DFT results

| compound | space group | case | functional | remark | result | measured |
|---|---|---|---|---|---|---|
| tetragonal TiVO4 (titanium vanadium oxide) | I-4m2, #119 | +1.5% biaxial strain in the (001) plane | DFT-PBE | - | magnetic moment 0.2 μ_B/atom | - |
| tetragonal CCa4Cl4 | I4/mmm, #139 | - | PET-OMAD-S (machine-learned potential) | - | single-crystal elastic constant C44 35.63 GPa; Poisson's ratio (Voigt–Reuss–Hill average) 0.266; vL (polycrystal) 5.660 km/s; polycrystalline shear wave velocity 3.198 km/s; Debye temperature from elastic constants 383.5 K | - |
| trigonal Tb-Fe-Al compound TbFe2Al | P-3m1, #164 | - | DFT-PBE | - | enthalpy of formation -0.2 eV atom⁻¹ | - |
| orthorhombic PtNiSi2 (platinum nickel silicide) | Pmn21, #31 | - | DFT-PBE | - | enthalpy of formation -0.6 eV atom⁻¹ | - |
| monoclinic ordered Nb0.25Ta0.75O2 | C2/m, #12 | - | DFT-PBEsol | - | V/N 12 Å^3/atom | - |
| pyrite platinum diphosphide | - | +1.5% biaxial strain in the (001) plane | DFT-PBEsol | - | V/N 16 Å^3/atom | unstrained PtP2 (Pa-3): volume 15.40 Å³/atom (diffraction) |
| rhombohedral Zr3Mo2N5 (zirconium molybdenum nitride) | R-3m, #166 | - | PET-OMat-S (machine-learned potential) | - | lowest Γ-point phonon frequency excluding acoustic modes (imaginary reported as negative) 103.7 cm-1 | - |
| Hf2CN | C2/m | -1% uniaxial strain along [100] | DFT-PBEsol | - | V/N 12 Å^3/atom | - |
| monoclinic CoPtNi2Si4 (cobalt platinum nickel silicide) | Pm, #6 | - | WC | doubtful: it includes the strain energy of another functional's geometry | enthalpy of formation -0.6 eV atom⁻¹ | - |
| cubic RbMo2O6 (rubidium molybdenum oxide) | Fd-3m, #227 | - | PW91 | - | DOS within ~0.4 eV of EF 0.468 states/eV per atom | - |
| InGaPSb | P3m1 | - | r²SCANh | - | calculated direct band gap 0.781 eV | - |
| TiIn3N4 | Pm-3m | - | SevenNet-l3i5 (machine-learned potential) | without LO-TO splitting | highest optical phonon frequency at Γ 461 cm-1 | - |
| cubic BaSnO3 | Pm-3m | - | PET-OMat-S (machine-learned potential) | - | polycrystalline shear modulus in the Voigt-Reuss-Hill approximation 87.34 GPa; modulus of elasticity (Hill average) 215.1 GPa; single-crystal elastic constant C11 247.9 GPa; single-crystal elastic constant C12 76.21 GPa; single-crystal elastic constant C44 88.35 GPa; Poisson's ratio (Voigt–Reuss–Hill average) 0.231 | shear modulus 99.9 GPa (cubic, ceramic), Young's modulus 244 GPa (ceramic, 298 K, 95% dense), Poisson's ratio 0.22 (cubic, ceramic, 298 K, about 95% dense, derived from measured E and G) |
| orthorhombic O6Si2Zr | C222, #21 | - | DFT-PBEsol | - | unit cell dimension a 5.188 Å; unit-cell edge length b 9.919 Å; lattice parameter c 6.011 Å; density ρ 2.613 g/cm3; ⟨dNN⟩ 1.660 Å; shortest Zr–neighbor distance in the first coordination shell 1.948 Å | - |
| 2H-tin disulfide | P-3m1, #164 | +1.6% biaxial strain in the (0001) plane | GLLB-SC | - | reciprocal of the direction-averaged inverse hole effective mass 0.522 m_e | - |
| rhombohedral Hf-Co compound HfCo3 | R-3m, #166 | - | DFT-r2SCAN | - | density ρ 11.49 g/cm3; ⟨dNN⟩ 2.500 Å; unit cell dimension a 5.271 Å; lattice parameter c 19.20 Å; average nearest-neighbor distance at the 12-coordinate Co site 2.622 Å | - |
| hexagonal Ca-Mg-Co compound CaMg9Co2 | P6/mmm, #191 | +0.8% uniaxial strain along [1-100] | DFT-PBE | - | V/N 22 Å^3/atom | - |
| monoclinic ordered Sn0.5Ge0.5Se2 | P2/m, #10 | +1.5% biaxial strain in the (100) plane | PBE+D3(BJ) | - | unit cell dimension a 5.763 Å; unit-cell edge length b 3.778 Å; lattice parameter c 6.564 Å; density ρ 5.893 g/cm3; ⟨dNN⟩ 2.638 Å; shortest Ge–neighbor distance in the first coordination shell 2.620 Å | - |
| monoclinic Ge2Si2V3Zr | Pm, #6 | - | DFT-PBEsol | - | enthalpy of formation -0.4 eV atom⁻¹ | - |
| PHF2 | P212121 | -2.25% biaxial strain in the (001) plane | r²SCAN+D3(BJ) | - | reciprocal of the direction-averaged inverse hole effective mass 0.999 m_e; strain energy 2.510 meV atom⁻¹; average in-plane normal stress (+ tensile, − compressive) -0.864 GPa | - |
| ZrHfN2 | P4/mmm | - | DFT-PBE | - | V/N 12 Å^3/atom | - |
| ZnGe2O5 | P-1 | - | rigid-ion Morse (force field) | - | compression modulus 106 GPa | - |
| PtPd2NiSi4 | Pm | -1% biaxial strain in the (001) plane | DFT-r2SCAN | - | DOS within ~0.2 eV of EF 0.269 states/eV per atom | - |
| NiAs-type iron telluride | - | - | DFT (LDA) | doubtful | V/N 18 Å^3/atom | volume 17.67 Å³/atom (diffraction) |